Computed values

With rev-vdW-DF2, we obtain for ordered Pb3P0.5As1.5 (R-3m) (+1% isotropic strain within the (0001) plane) (remark: doubtful: the k-mesh, or the interpolation on it, may be too coarse) a total density of states (TDOS) at EF of 0.183 states/eV per atom.

Calculations on 6H-SiC (P63mc) (+1.2% biaxial strain in the (11-20) plane) with PET-OMat-S (machine-learned potential) yield a cell volume per atom of 10.7 A^3/atom. Experimentally, unstrained SiC (6-layer polytype, P63mc) has a volume of 10.36 Å³/atom (diffraction).

Calculations on T2-MgAl2C2 (P-3m1) with LDA yield a hole effective mass mh* harmonically averaged over directions of 0.617 m₀.

With GGA-PBE, we obtain for ordered Rb0.5Li0.5TaO3 (Amm2) an electron band mass of 0.51 m₀.